Q: What does r2SCAN give for BaAgSn (Imm2)?
A: The elastic constant (C44) is 23.9 GPa, the elastic constant (C55) is 32.4 GPa and the elastic constant (C66) is 20.6 GPa.

Experimentally, CaMg2 (P63/mmc) has a C11 of 56.25 GPa (hexagonal, single crystal, 298 K, adiabatic), a C12 of 15.9 GPa (hexagonal, single crystal, 298 K, adiabatic), a C13 of 15 GPa (single crystal, single-crystal measurement), a C33 of 65.5 GPa and a C44 of 19.3 GPa (single crystal, single-crystal measurement).
Task: estimate the r2SCAN result for hexagonal Laves phase CaMg2.
Answer: elastic constant (C11) 65.3 GPa, elastic constant (C12) 17.7 GPa, elastic constant (C13) 12.8 GPa, elastic constant (C33) 70.0 GPa and elastic constant (C44) 19.2 GPa